Simulation summary

YRhGeO5 [Pbam] was studied in r2SCAN, where its calculated bandgap energy equals 1.58 eV. Experiment gives Mg2SnS4 (Pnma) a band gap of 2.05 eV (orthorhombic, approximate). orthorhombic Mg2SnS4 [Pnma, #62] was studied in HSE06, where its calculated lowest direct bandgap equals 3.25 eV. A neutral Sn-site vacancy (VSn) in tetragonal KPdSn3 [I4mm, #107] (Sn-rich conditions) was studied in r2SCAN, where its E_form equals 1.09 eV. Within r2SCAN, orthorhombic Na3Sr2SbO6 [Fddd, #70] is found to have a density of 4.64 g/cm3, a ΔE vs. competing phases of 7 meV atom⁻¹ and a cohesive energy of the solid of 4.40 eV/atom. Within r2SCAN, tetragonal Na4Al3Ge3O12(NO2) [P-4, #81] is found to have a ΔH_f of -2.20 eV/atom. Ga(OH)2F [P-1] was studied in r2SCAN, where its conduction-band density of states effective mass equals 0.42 m_e, its hole DOS mass equals 12.66 m_e, its smallest vertical gap to the next band up among states near the conduction band edge equals 4.22 eV, its electron effective mass in the lightest direction equals 0.41 m_e, its largest principal value of the conduction-band effective mass tensor equals 0.44 m_e and its energy separation between the CBM and the opposite-spin conduction band edge equals 0.00 eV. LaBi15W8O48 [P1] was studied in HSE06, where its calculated band gap including spin-orbit coupling equals 3.12 eV. Co2Ge3TaO12 [Cmm2] was studied in r2SCAN+U, where its calculated bandgap energy equals 0.76 eV. Within r2SCAN, the (001) surface of SmAl4C3N [P21/m] is found to have an adsorption energy of intact CH4 (r²SCAN) of -0.09 eV. Within LDA, cubic ordered W0.5Mo0.5Re [Fm-3m, #225] is found to have a density of 18.26 g/cm3, a ΔE vs. competing phases of 114 meV atom⁻¹ and a DOS(E_F) of 0.90 per eV per atom. When CuTe (Pmmn) is measured, the volume is 21.37 Å³/atom (diffraction). Within r2SCAN, monoclinic copper(II) telluride [Cm, #8] (spin-unpolarized) is found to have a volume of 24.3 Å³/atom. The (0001) surface of rhombohedral NiHf(BO3)2 [R-3, #148] was studied in r2SCAN, where its valence band maximum below the vacuum level equals 5.73 eV. The (001) surface of Ti3Ru3PtAu [P2/m] (slab: large) was studied in r2SCAN, where its DFT-r2SCAN adsorption energy of atomic hydrogen equals -0.15 eV, its ΔE_OH* (r2SCAN) equals 0.62 eV and its r²SCAN adsorption energy difference ΔE_H − ΔE_OH equals -0.77 eV. Within r2SCAN, orthorhombic Ta4CN3 [Fmm2, #42] is found to have a ΔH_f of -1.09 eV/atom. Within r2SCAN, tetragonal NiZnSi [P4/nmm, #129] is found to have a K_0 of 129 GPa. The (110) surface of Y2PdSn6 [Cmmm] was studied in r2SCAN, where its E_surf equals 0.85 J m⁻². monoclinic Ag3SbO4 [P2/c, #13] was studied in r2SCAN, where its volume equals 13.9 Å³/atom. Within r2SCAN+rVV10, SrMn4S5 [R-3m] is found to have a maximum atomic magnetic moment μ_max of 4.37 Bohr magnetons, a volume magnetization μ_0M of 0.00 T and an energy gain of the FM state over the most stable alternative spin configuration of -77 meV per magnetic atom. Within r2SCAN, FeAl7Nb8O32 [Pm] is found to have a shear modulus G of 79 GPa and a Young's modulus of 208 GPa. Within r2SCAN, orthorhombic BaAgPO4 [Pnma, #62] is found to have a net spin moment of 0.00 μB per atom. monoclinic PdOsSbTe3 [P21, #4] was studied in r2SCAN, where its ΔH_f equals -0.21 eV/atom. Within r2SCAN, SrPtO3 [Pnma] is found to have a net spin moment of 0.00 μB per atom. Within r2SCAN, tetragonal KAgHgGeS4 [I-4, #82] is found to have a calculated lowest direct bandgap of 1.15 eV. Within r2SCAN, the (001) surface of tetragonal TiGeTe [P4/nmm, #129] (slab: large) is found to have a DFT-r2SCAN adsorption energy of atomic fluorine of 0.00 eV.